First-principles data

CuSbN2F6 (Pnma) by r2SCAN+rVV10 → average volume per atom 15 Å^3/atom
scheelite-type WBaO4 (I41/a) by r2SCAN → average volume per atom 17 Å^3/atom
Os2VSc (Fm-3m) by r2SCAN → average volume per atom 15 Å^3/atom
MgLa3O (Pm-3m) by r2SCAN+rVV10 → average volume per atom 27 Å^3/atom
MgBa2H2O2 (I4/mmm) by HSE06 → average volume per atom 17 Å^3/atom
Cu3MnP2 (R-3m) by r2SCAN → average volume per atom 15 Å^3/atom
BaBi6O20P4 (P-1) by HSE06 → average volume per atom 14 Å^3/atom; vs measured: volume = 13.81 Å³/atom (293 K, diffraction)
In2GaN3 (Cmc21) by r2SCAN → average volume per atom 14 Å^3/atom
BaHfB2O6 (R-3c) by r2SCAN → average volume per atom 13 Å^3/atom; vs measured: BaHfB2O6 (R3c): volume = 13.00 Å³/atom (295 K, diffraction)
La4Ga2O9 (P21/c) by HSE06 → average volume per atom 16 Å^3/atom; vs measured: volume = 16.34 Å³/atom (diffraction)
SnNi3N (Pm-3m) by r2SCAN → average volume per atom 12 Å^3/atom
Co28Al (I-43m) by r2SCAN → average volume per atom 11 Å^3/atom
Sc4Au3AgO8 (Pmma) by HSE06 → average volume per atom 14 Å^3/atom
Ni2Ti4C3 (P-3m1) by r2SCAN → average volume per atom 11 Å^3/atom
V5HTe4 (I4/m) by PBEsol → average volume per atom 18 Å^3/atom
Ti4Mg3PbO12 (Im-3) by r2SCAN → average volume per atom 11 Å^3/atom
TlIn2(BO3)3 (P-3c1) by r2SCAN+rVV10 → average volume per atom 11 Å^3/atom
Ti6BiPb17O36 (Cm) by r2SCAN+rVV10 → average volume per atom 15 Å^3/atom
Sn2Ti3B4 (Immm) by r2SCAN → average volume per atom 13 Å^3/atom
Ti2Ni5Mg12O21 (C2) by r2SCAN → average volume per atom 10 Å^3/atom
MnFeCo3Si (P3m1) by r2SCAN → average volume per atom 11 Å^3/atom
Be9C3N2 (Immm) by r2SCAN → average volume per atom 7 Å^3/atom
GaFe8 (C2/m) by r2SCAN → average volume per atom 12 Å^3/atom
HfCuLuS4 (P4122) by r2SCAN → average volume per atom 21 Å^3/atom